| Formula | Symmetry | System | experiment | Theory | Remark | Volume per atom [Å^3/atom] |
|---|---|---|---|---|---|---|
| Bi1 Ca1 Li1 | P6_3/mmc, No. 194 | - | - | PET-OMat-S (machine-learned potential) | - | 26.5 |
| Rb1 Ru1 Te2 | C2/c, No. 15 | at 1.5 gigapascals | - | PBEsol | - | 29.7 |
| wurtzite zinc selenide | P6_3mc, No. 186 | [1-100] axis strained uniaxially by -2.25% | unstrained ZnSe (P63mc): volume = 22.39 Å³/atom (diffraction) | PBEsol | - | 22.2 |
| O16 Se1 Sr2 Te1 V4 | C2/m, No. 12 | - | - | r2SCAN | - | 15.1 |
| ThSi2-type yttrium disilicide | - | ε_biax = +1.2% in the (001) plane | unstrained YSi2 (P6/mmm): volume = 17.53 Å³/atom (diffraction) | r²SCAN+D3(BJ) | - | 19.0 |
| Au1 In1 Se2 | R-3m, No. 166 | - | - | mBEEF | - | 21.9 |
| Co1 Cu1 H6 K2 | P-3m1, No. 164 | - | - | MACE-MPA-0 (machine-learned potential) | - | 12.8 |
| Ca2 Hf1 Se4 | I4/mmm, No. 139 | - | - | r2SCAN | - | 27.9 |
| Ba1 Ca3 Ge4 O12 | Pm, No. 6 | ε_biax = -1.2% in the (100) plane | - | rigid-ion Morse (force field) | doubtful | 10.7 |
| Zr2Mo2C3 | R-3m | - | - | r2SCAN | - | 13.0 |
| Mn2 Sr1 Te3 | P-3m1, No. 164 | - | - | HSE06 | not the ground state | 29.1 |
| Pb2TeS | P4/mmm | - | - | PET-OMAD-S (machine-learned potential) | - | 30.0 |
| HfSnSe4 | C2/m | - | - | rev-vdW-DF2 | - | 26.2 |
| Ag2 Ca3 Cd1 Ga2 S8 | P1, No. 1 | at 8 gigapascals | - | r2SCAN | - | 19.2 |
| Co3 Pd5 | P4/mmm, No. 123 | ε_biax = +3% in the (001) plane | - | PET-OMat-S (machine-learned potential) | - | 14.1 |
| YSc4GaN6 | P3m1 | - | - | PBEsol | - | 11.4 |